B-site Cd in h-BN (P6<sub>3</sub>/mmc) was studied in the study of a defect (r2SCAN+rVV10, along one configuration coordinate), where its full width at half height of the defect luminescence band at 300 K equals 0.57 eV and its Huang-Rhys factor of the defect equals 3.1.
A neutral Pd vacancy in hexagonal Gd<sub>3</sub>Pd<sub>2</sub>Tl<sub>3</sub> (P-62m) was studied in DFT-r2SCAN, where its ΔM<sub>tot</sub> per vacancy equals 0.00 μB.
KNdTe2 (R-3m) was studied in r2SCAN+rVV10, where its volume equals 37 Å³/atom. When KNdTe2 (R-3m) is measured, the volume is 36.97 Å³/atom (diffraction).
orthorhombic Nd<sub>5</sub>Ni<sub>6</sub>In<sub>11</sub> (Cmmm) was studied in DFT-r2SCAN, where its crystallographic density D<sub>x</sub> equals 8.30 g/cm3, its signed distance to the hull of all other phases (positive above) equals -4 meV atom⁻¹ and its density of states at the Fermi energy equals 0.36 per eV per atom.
hexagonal Ta<sub>2</sub>Mn<sub>3</sub>Si (P6<sub>3</sub>/mmc) was studied in DFT-r2SCAN, where its E<sub>f</sub> equals -0.3 eV/atom.
The (100) surface of Sc3PbC (Pm-3m) was studied in DFT-r2SCAN, where its surface energy σ equals 1.3 J/m^2.
Within r2SCAN+rVV10, trigonal Sc<sub>2</sub>CF<sub>2</sub> (P-3m1) is found to have a crystallographic density D<sub>x</sub> of 3.82 g/cm3, a signed distance to the hull of all other phases (positive above) of -69 meV atom⁻¹ and a cohesive energy of 6.31 eV/atom.
Within r2SCAN+U, Sr7PbCu8O16 (I4/mmm) is found to have a magnetic moment of 0.0 μB per atom.
Within the study of a defect (r2SCAN+rVV10, against HSE06's band edges), a H interstitial in monoclinic Ag<sub>2</sub>HgSiTeS<sub>3</sub> (Cm) is found to have a formation energy of the defect with the Fermi level at mid-gap, under growth conditions that favour it of 1.25 eV.
orthorhombic Sc<sub>4</sub>Sb<sub>3</sub>Te (Cmmm) was studied in r2SCAN+rVV10, where its magnetic moment equals 0.0 μB per atom.
Within r2SCAN+rVV10, with faces that a learned potential relaxed and DFT didn't, monoclinic Au<sub>3</sub>F<sub>8</sub> (P2<sub>1</sub>/c) is found to have a 5 nm particle formation energy from slabs optimized with a machine learning potential rather than DFT of -1.104 eV/atom.
Within DFT-r2SCAN, Mn4Fe3In2 (P-1) is found to have a magnetic moment of 0.0 μB per atom.
monoclinic BaMg<sub>2</sub>Ga<sub>2</sub>N<sub>4</sub> (Cm) was studied in DFT-r2SCAN, where its compression modulus equals 129 GPa.
cubic Sc<sub>3</sub>GaO<sub>6</sub> (Ia-3) (nonmagnetic calculation) was studied in r2SCAN+rVV10, where its crystallographic density D<sub>x</sub> equals 4.41 g/cm3 and its cohesive energy equals 6.71 eV/atom.
Within DFT-HSE06, monoclinic Li<sub>5</sub>ScO<sub>4</sub> (P2/m) is found to have a theoretical direct band gap of 5.71 eV.
The (211) surface of orthorhombic La<sub>4</sub>Ga<sub>6</sub>O<sub>15</sub> (Ima2) was studied in DFT-r2SCAN (remark: perhaps lowered by a distortion), where its surface energy σ equals 1.3 J/m^2.